## Nb6MoW2Pt3 [Immm]
GGA-PBEsol results
remark: doubtful: the cell and its end members may not have kept one structure
formation energy referenced to the Fm-3m phases of Nb2MoPt and Nb2WPt: -1.513 meV per atom

## AgSn3 [R-3m]
r²SCAN results
volume per atom: 25.8 Å^3/atom

## ScNbO4 (scandium orthoniobate) [I41/a]
HSE06+BSE results
binding energy E_b of the lowest-energy direct exciton: 0.676 eV
lowest bright exciton energy: 4.630 eV
refractive index at λ = 589 nm from the Bethe–Salpeter equation: 2.372

## ScIrGa2 [Cmcm], at 4.5 gigapascals
PET-OMat-S (machine-learned potential) results
remark: without LO-TO splitting
highest Γ-point phonon frequency: 237 cm^-1

## Ca2Cu [I4/mmm]
GGA-PBEsol results
intrinsic resistivity at 300 K: 13.9 μΩ·cm

## CaV2O6 (calcium metavanadate) [C2/m]
PET-OMat-S+D3(BJ) (machine-learned potential) results
volume per atom: 14.0 Å^3/atom

## AlB2-type chromium diboride [P6/mmm]
GGA-PBEsol results
density of states N(E) averaged over approximately E_F ± 0.2 eV: 0.862 states/eV per atom
average band velocity magnitude at E_F: 2.708 10⁵ m/s
spin polarization near E_F: 56.25 %
max. atomic spin moment m_s: 0.544 Bohr magnetons
lab value: ordered moment = 0.5 μB (for Cr, in a cycloidal order, by neutron scattering, on a very thin sample)

## Cs2KTlCl6 [Fm-3m]
HSE results
crystallographic density D_x: 3.430 g/cm^3
mean nearest-neighbor separation: 2.902 Å
lattice parameter along the a axis: 11.18 Å
average distance from the K site to its 6 nearest neighbors: 3.006 Å

## B2 CoFe
MACE-MPA-0 (machine-learned potential) results
volume per atom: 11.7 Å^3/atom
lab value: volume = 11.66 Å³/atom (diffraction)

## Zr3Ti3Al2Si [P-62m], keeping the Zr3Ti3Sn2Si lattice
HISS results
density of states N(E) averaged over approximately E_F ± 0.2 eV: 0.576 states/eV per atom

## ZnIr2Se4 [Fd-3m]
r²SCAN results
remark: without LO-TO splitting
highest Γ-point phonon frequency: 250 cm^-1

## MoNiGe2 [P4mm], keeping the MoNiCu2 lattice
MS-B86bl results
average band velocity magnitude at E_F: 4.192 10⁵ m/s

## V4AuC2P [P-6m2], keeping the Ta4AuC2P lattice
GGA-PBEsol results
density of states N(E) averaged over approximately E_F ± 0.2 eV: 0.755 states/eV per atom

## CaPd2Sb [R-3m], keeping the SrPd2Sb lattice
LDA+SOC results
density of states N(E) averaged over approximately E_F ± 0.2 eV: 0.446 states/eV per atom
average band velocity magnitude at E_F: 6.133 10⁵ m/s

## InAl4SbAs4 [R3m]
HSE results
remark: without LO-TO splitting
highest Γ-point phonon frequency: 382 cm^-1

## PtSi [P4/nmm]
AM05 results
softest optical mode frequency at q = 0 (negative if unstable): 101.2 cm^-1